Measurements on ZnO (P63mc) find a band gap of 3.2 eV (300 K). When ZnO is calculated with r²SCAN, the computed band-gap energy is 1.22 eV.
When Na<sub>2</sub>Mg<sub>5</sub>Sn<sub>3</sub> [I4/mmm] is calculated with GGA-PBEsol, the computed band-gap energy is 0.00 eV.
We ran WC on ordered Na<sub>0.5</sub>Li<sub>0.5</sub>BiO<sub>3</sub> [R3] and found that its computed band-gap energy is 0.67 eV.
In experiments on unstrained Zn3P2 (P42/nmc), the band gap is 1.5 eV (300 K, direct). We ran PBE+D3 on Zn<sub>3</sub>P<sub>2</sub> [Pn-3m] (lattice fixed to that of Zn<sub>3</sub>As<sub>2</sub>) and found that its computed band-gap energy is 0.00 eV.
When BaSr<sub>2</sub>Pb<sub>3</sub>O<sub>9</sub> [P-3m1] is calculated with GGA-PBE, the computed band-gap energy is 0.00 eV.
Experiment gives TiO2 (I41/amd) an optical gap of 3.2 eV (the edge, not the first allowed direct transition, at room temperature, by optical absorption). When TiO<sub>2</sub> [Fd-3m] is calculated with GGA-PBE, the computed band-gap energy is 3.34 eV.
When WTe2 (1T') is measured, the band gap is 0.06 eV (monolayer, film, epitaxial, approximate, spin-orbit gap, STS and ARPES). When 2H-WTe2 [P63/mmc] (+0.75% uniaxial strain along [1-100]) is calculated with HSE06@PBE, the computed band-gap energy is 1.16 eV.
When Hf<sub>3</sub>CN<sub>2</sub> [P2/m] (+3% isotropic strain within the (100) plane) is calculated with SCAN, the computed band-gap energy is 0.00 eV.
We ran GGA-PBE on SrAl<sub>2</sub>ZrO<sub>6</sub> [Imm2] (at 6 gigapascals) and found that its computed band-gap energy is 3.49 eV.
Experiment gives SnSb (phase not stated) a band gap of 0 eV (a metal, no gap). When zinc-blende SnSb is calculated with vdW-DF-cx, the computed band-gap energy is 0.00 eV.
Experimentally, unstrained TiSi (Pnma) has a band gap of 0 eV (metallic, no gap). We ran PW91 on TiSi [Cmmm] (shear strain of +3.38% between the [010] and [001] directions) and found that its computed band-gap energy is 0.00 eV.
As measured, LiMgP (F-43m) has a band gap of 2.43 eV (optical). When alpha-LiMgP is calculated with HSE06@PBE, the computed band-gap energy is 2.22 eV.
When HfMo<sub>2</sub>N<sub>3</sub> [P-3m1] is calculated with r²SCAN, the computed band-gap energy is 0.00 eV.
We ran GGA-PBEsol on WTeSe<sub>6</sub> [R-3] and found that its computed band-gap energy is 0.00 eV.
When ordered CuIn<sub>0.5</sub>Ga<sub>0.5</sub>O<sub>2</sub> [P-3m1] is calculated with GGA-PBEsol, the computed band-gap energy is 0.50 eV.
We ran r²SCAN on ordered Sn<sub>0.875</sub>Si<sub>0.125</sub> [P3m1] (-0.75% isotropic strain within the (0001) plane) and found that its computed band-gap energy is 0.00 eV.
We ran HSE06@PBE on BeZnSTe [Cm] (-1.6% isotropic strain within the (001) plane) and found that its computed band-gap energy is 2.25 eV.
Measurements on LiGaS2 (Pna21) find a band gap of 4.15 eV. We ran GGA-PBE on LiGaS<sub>2</sub> [P2<sub>1</sub>] and found that its computed band-gap energy is 2.46 eV.
We ran GGA-PBEsol on Ga3V2As3 [R32] and found that its computed band-gap energy is 0.00 eV.
When PbVO<sub>3</sub> [Pm-3m] (lattice fixed to that of PbSbO<sub>3</sub>) is calculated with WC, the computed band-gap energy is 0.00 eV.
When RbFeMo<sub>2</sub>O<sub>8</sub> [P-3m1] ([1-100] axis strained uniaxially by +1.5%) is calculated with LDA, the computed band-gap energy is 0.00 eV.
We ran GGA-PBEsol on RbCeOSe [Pmm2] (+1.2% biaxial strain in the (001) plane) and found that its computed band-gap energy is 0.00 eV.
We ran HSEsol on LaYIn<sub>2</sub>O<sub>6</sub> [P4/mmm] and found that its computed band-gap energy is 2.97 eV.
Experiment gives Mg0.25Zn0.75O (alloy, P63mc) a band gap of 3.83 eV (film, optical absorption). When ordered Mg<sub>0.25</sub>Zn<sub>0.75</sub>O [P3m1] ([0001] axis strained uniaxially by +2%) is calculated with HSE06@PBE, the computed band-gap energy is 2.93 eV.
When Ga<sub>4</sub>PN<sub>3</sub> [P-43m] (+2% biaxial (111) strain at constant perpendicular cell length) is calculated with GGA-PBEsol, the computed band-gap energy is 0.00 eV.
When LiInTe2 (I-42d) is measured, the band gap is 1.5 eV (tetragonal, direct). We ran LAK on chalcopyrite LiInTe2 [I-42d] and found that its computed band-gap energy is 2.06 eV.
When Mg2BVO6 [R3] is calculated with GW (G₀W₀@PBE), the computed band-gap energy is 5.20 eV.
When W<sub>3</sub>TaSi<sub>5</sub> [Cm] is calculated with rev-vdW-DF2, the computed band-gap energy is 0.00 eV.
Measurements on MgO (phase not stated) at ambient pressure find a band gap of 7.8 eV (bulk value, approximate). When wurtzite MgO (at 6 gigapascals) is calculated with HSE06@PBE, the computed band-gap energy is 5.25 eV.
Experiment gives CdS (P63mc) a band gap of 2.4 eV (greenockite). We ran r²SCAN on wurtzite CdS and found that its computed band-gap energy is 1.62 eV.
When ordered Zr<sub>0.5</sub>Ti<sub>0.5</sub>CoSb [P-4m2] is calculated with GW (G₀W₀@PBE), the computed band-gap energy is 1.13 eV.
We ran rev-vdW-DF2 on MoReS<sub>4</sub> [R3m] (at 3 gigapascals) and found that its computed band-gap energy is 0.00 eV.